{"formula": "rhombohedral B2O6PbSn", "sg": "R-3", "xc": "MACE-MPA-0 (machine-learned potential)", "remark": "without LO-TO splitting", "highest zone-center phonon frequency [cm⁻¹]": 1156}
{"formula": "hexagonal RbScTe2", "sg": "P6_3/mmc", "xc": "HSE06 hybrid DFT", "remark": "without LO-TO splitting", "highest zone-center phonon frequency [cm⁻¹]": 252}
{"formula": "YCuGeS3", "sg": "P21/m", "xc": "DFT (PBEsol)", "remark": "without LO-TO splitting", "highest zone-center phonon frequency [cm⁻¹]": 308}
{"formula": "AgCu2", "sg": "Cmcm", "xc": "MACE-MPA-0 (machine-learned potential)", "remark": "without LO-TO splitting", "highest zone-center phonon frequency [cm⁻¹]": 201}
{"formula": "orthorhombic SeTe7Zn8", "sg": "Fmm2", "xc": "MACE-MPA-0 (machine-learned potential)", "remark": "without LO-TO splitting", "highest zone-center phonon frequency [cm⁻¹]": 189}
{"formula": "rhombohedral GaIn4N5", "sg": "R-3m", "xc": "MACE-MPA-0 (machine-learned potential)", "remark": "without LO-TO splitting", "highest zone-center phonon frequency [cm⁻¹]": 508}
{"formula": "triclinic C4H12Br6O4Ta2", "sg": "P-1", "case": "pressurized to 1.5 GPa", "xc": "rVV10", "remark": "without LO-TO splitting", "highest zone-center phonon frequency [cm⁻¹]": 3092}
{"formula": "tetragonal InLuOSe2", "sg": "P4/nmm", "xc": "MACE-MPA-0 (machine-learned potential)", "remark": "without LO-TO splitting", "highest zone-center phonon frequency [cm⁻¹]": 455}
{"formula": "Ta4IrZn3", "sg": "Pmmm", "xc": "HSE06 hybrid DFT", "remark": "without LO-TO splitting", "highest zone-center phonon frequency [cm⁻¹]": 227}
{"formula": "rhombohedral F6InSb", "sg": "R-3", "xc": "DFT (PBEsol)", "remark": "without LO-TO splitting", "highest zone-center phonon frequency [cm⁻¹]": 593}
{"formula": "tetragonal TaAs (tantalum monoarsenide)", "sg": "I4_1md", "xc": "PET-OMat-S (machine-learned potential)", "remark": "without LO-TO splitting", "highest zone-center phonon frequency [cm⁻¹]": 254, "measured": "highest zone-centre phonon = 260.9 cm⁻¹ (non-centrosymmetric body-centred tetragonal, single crystal, 300 K, polarized Raman scattering)"}
{"formula": "tetragonal CoIr4Zr5", "sg": "P4/mmm", "xc": "SevenNet-l3i5 (machine-learned potential)", "remark": "without LO-TO splitting", "highest zone-center phonon frequency [cm⁻¹]": 205}